Simulation summary

With HSE06+BSE, we obtain for NaAlSe2 in C2/c a refractive index at 589 nm including excitonic effects of 2.458.
Calculations on L12 TiPt3 in Pm-3m (on the lattice of HfPt3) with HSE06 hybrid DFT yield a calculated band gap of 0.00 eV.
With MS2, we obtain for CaFe2Al3 in P4/mmm (+1.12% shear strain between [110] and [001]) an electronic density of states near the Fermi level (within about 0.2 eV) of 0.466 states/eV per atom, a spin polarization around the Fermi energy of -10.09 % and a largest on-site spin moment of 2.137 μ_B.
With mTASK, we obtain for Ru3RhSn8 in P422 an electronic density of states near the Fermi level (within about 0.4 eV) of 0.480 states/eV per atom.
Calculations on PtTe in R-3m (+1.6% biaxial strain in the (0001) plane, other dimensions held) with OFR2 yield a calculated band gap of 0.00 eV. Experiment gives unstrained PtTe (R-3m) a band gap of 0 eV (a metal, no gap).
With HSE06 hybrid DFT, we obtain for Ga3AlP2As2 in P3m1 (+0.8% uniaxial strain along [1-100]) a calculated minimum direct energy gap of 1.783 eV.
With r2SCAN meta-GGA, we obtain for ordered Sc0.875In0.125N in P4/mmm a formation energy from the elements of -1.90 eV atom⁻¹.
With r2SCAN meta-GGA, we obtain for indium oxide in Pbcn (+3% biaxial strain in the (010) plane, other dimensions held) a frequency of the lowest Γ-point optical mode (negative values denote imaginary frequencies) of 92.25 cm-1.
Calculations on Cs2TlInF6 in Fm-3m with DFT-LDA yield a calculated minimum direct energy gap of 4.214 eV.
Calculations on Mg2B in R-3m with OFR2 yield an average volume per atom of 15.6 Å³ per atom.
Calculations on Y4AsBiSb2 in Cmmm with HSE06 hybrid DFT yield an electronic density of states near the Fermi level (within about 0.2 eV) of 0.093 states/eV per atom.
With r2SCAN meta-GGA, we obtain for Ag3AuSe2 in R32 (-1% uniaxial strain along [11-20]) an average volume per atom of 22.3 Å³ per atom. Experiment gives unstrained Ag3AuSe2 (I4132) a volume of 20.62 Å³/atom (diffraction).
With MACE-MPA-0 (machine-learned potential), we obtain for 2H-copper aluminum oxide in P63/mmc (+0.8% biaxial strain in the (10-10) plane) (remark: without LO-TO splitting) a top zone-centre optical mode of 736 cm-1. Experiment gives unstrained CuAlO2 (delafossite, R-3m) a highest zone-centre phonon of 767 cm⁻¹ (powder, Raman spectroscopy).
With r2SCAN meta-GGA, we obtain for Y2RuCoZn in Imm2 a frequency of the lowest Γ-point optical mode (negative values denote imaginary frequencies) of 108.4 cm-1.
Calculations on La2PtPdP2 in P-6m2 with SevenNet-l3i5 (machine-learned potential) yield an average volume per atom of 21.4 Å³ per atom.
Calculations on zirconium tetrafluoride in Fdd2 with MACE-MPA-0 (machine-learned potential) (remark: doubtful: it relaxed to a cell whose proportions differ from the given one's by over 8%) yield an average volume per atom of 17.2 Å³ per atom. Experimentally, ZrF4 (P42/m) has a volume of 12.04 Å³/atom (293 K, diffraction).
Calculations on Hg2Cd3S4Se in R3m (+2% biaxial strain in the (0001) plane) with HISS yield a calculated minimum direct energy gap of 1.159 eV, an E_strained − E_unstrained of 6.610 meV/atom and a half-trace of the in-plane stress tensor (compression negative) of 2.026 GPa.
With r2SCAN meta-GGA, we obtain for CaPbSeO6 in P312 (remark: without LO-TO splitting) a top zone-centre optical mode of 669 cm-1.
With r2SCAN meta-GGA, we obtain for AgGaSnO4 in I-4 (on the lattice of AgScSnO4) a frequency of the lowest Γ-point optical mode (negative values denote imaginary frequencies) of 43.05 cm-1, an ε∞ (isotropic average) of 3.692 and a directionally averaged long-wavelength refractive index of 1.921.
With PBE0, we obtain for Ge3SeTe2 in P3m1 a calculated band gap of 1.36 eV.
Calculations on TiZnIn2 in P4/mmm (on the lattice of ScZnIn2) with DFT (PBEsol) yield an ab-plane electron-phonon resistivity at 300 K of 15.10 micro-ohm cm, a phonon-induced electrical resistivity in the c direction at 300 K of 14.57 micro-ohm cm, an electron-phonon coupling strength λ of 0.217 and an electron mean free path at 300 K of 12.14 nm.
With MACE-MPA-0 (machine-learned potential), we obtain for TaIrPdNi in I-4m2 an average volume per atom of 14.4 Å³ per atom.
With r2SCAN meta-GGA, we obtain for NiAu5Sn6 in R-3 an electronic density of states near the Fermi level (within about 0.4 eV) of 0.365 states/eV per atom and a highest zone-center phonon frequency of the computed cell of 187.1 cm-1.
Calculations on NaBTiO4 in I-4 with SCAN (remark: doubtful) yield a hole effective mass (harmonic mean over directions) of 3.652 m0.